DFT results

Mo₂Nb₂CN₃ [I4/mmm, no. 139], 10 GPa by revTPSS → mean density of states in a window of roughly ±0.2 eV centred on E_F 0.554 states/eV per atom
α-SnSe [Pnma] by LDA (remark: doubtful) → hole conductivity effective mass (directional harmonic mean) 0.235 m0; vs observed: hole mass 0.15 m_e (orthorhombic, distorted NaCl)
ScLaBiFeO6 [R3], +1.5% uniaxial strain along [0001], other dimensions held by r2SCAN (remark: not the ground state) → ⟨d_NN⟩ 2.084 angstrom, distance from scandium to the closest atom in its first coordination shell 2.081 angstrom, maximum distance from Sc to its first-shell neighbors 2.125 angstrom
HgIn₂Te₄ [Aem2, no. 39] by r2SCAN → energy relative to the ordered I4̄ structure 9.307 meV atom⁻¹
PdSe [P4₂/m, no. 84], -3.6% strain applied along the [110] axis by PBEsol → cell length c 6.983 angstrom, mass per unit volume 7.966 g/cm^3, ⟨d_NN⟩ 2.429 angstrom, distance from selenium to the closest atom in its first coordination shell 2.412 angstrom, maximum distance from Se to its first-shell neighbors 2.450 angstrom, mean transverse strain ε_trans 1.420 %; vs observed: unstrained PdSe (B34, PdS type, P42/m): c = 6.918 Å; unstrained PdSe (P42/m): density 7.8 g/cm³
hexagonal diamond Si, under biaxial strain of -1.5% in the (0001) plane by MACE-MPA-0 (machine-learned potential) (remark: without LO-TO splitting) → highest-frequency Γ mode without LO–TO splitting 438 cm^-1; vs observed: unstrained Si (4-layer polytype, P63/mmc): highest zone-centre phonon 516 cm⁻¹ (powder, Raman at room temperature)
Mg₄Ir₁₀CoNiB₄ [P4/m, no. 83], under biaxial strain of -1.2% in the (001) plane by PBEsol → cell volume per atom 12 A^3/atom
CdMg₄O₅ [I4̄m2, no. 119], under biaxial strain of +1.6% in the (001) plane by PBEsol → cell volume per atom 13 A^3/atom
MgGePb₂N₄ [Ama2, no. 40] by PET-OMat-S (machine-learned potential) → polycrystalline shear wave velocity 1.971 km/s, Debye temperature from elastic wave velocities 263.3 K
Sc2AlGaO6 [R3], +2.4% biaxial strain in the (0001) plane by HSE06 → calculated smallest direct gap 5.634 eV
La₄Pt₃O₁₀ [I4/mmm, no. 139] by PBE (remark: doubtful: it includes the strain energy of another functional's geometry) → formation enthalpy -1.8 eV per atom
MnVCS [P3m1, no. 156], under biaxial strain of +1.2% in the (0001) plane by PBE → net magnetization 0.5 μB per atom
TiZrO₄ [P4̄m2, no. 115] by SevenNet-l3i5 (machine-learned potential) → formation enthalpy -3.0 eV per atom; vs observed: TiZrO4 (Pbcn): formation enthalpy -2024.1 kJ/mol, or -3.4964 eV/atom (298 K)
K₂PbSnO₃ [C2, no. 5], +2% equibiaxial strain in (001), other strain components zero by SevenNet-l3i5 (machine-learned potential) → strain-induced change in total energy 2.245 meV atom⁻¹, average in-plane stress (tensile positive) 0.757 GPa
2H-WSe₂, under biaxial strain of +3.6% in the (0001) plane by r²SCAN+rVV10 → strain-induced change in total energy 36.75 meV atom⁻¹, average in-plane stress (tensile positive) 7.569 GPa
HgSWO6 [P-421m] by LDA → calculated smallest direct gap 1.838 eV
HfZr3O8 [P-4m2] by PBE → lattice parameter a 3.617 angstrom, cell length c 10.55 angstrom, mass per unit volume 6.978 g/cm^3, ⟨d_NN⟩ 2.076 angstrom
Cd₂Hg₂S₃Se [Cm, no. 8] by PBEsol → mean distance d_avg of the 4 nearest atoms from the Hg site 2.580 angstrom
Mo₃ReS₈ [Imm2, no. 44], under biaxial strain of +1.5% in the (010) plane by GFN1-xTB (tight binding) (remark: doubtful: it relaxed to a cell whose proportions differ from the given one's by over 8%) → cell volume per atom 18 A^3/atom
Y₃In₅N₈ [Cmm2, no. 35] by LDA → cell volume per atom 13 A^3/atom
LaBi₂FeO₆ [R3, no. 146], 10 GPa by PET-OMat-S (machine-learned potential) → cell volume per atom 14 A^3/atom
In3GaAsSb3 [Pmm2] by PBEsol → formation enthalpy -0.1 eV per atom
CrB-type YGe by LDA (remark: without LO-TO splitting) → highest-frequency Γ mode without LO–TO splitting 216 cm^-1
In₂Ga₃As₅ [C2, no. 5] by PBE → lattice parameter a 13.20 angstrom, unit-cell edge length b 5.925 angstrom, cell length c 9.337 angstrom, mass per unit volume 5.209 g/cm^3, ⟨d_NN⟩ 2.529 angstrom, ∠(a, c) of the conventional cell 134.8 degrees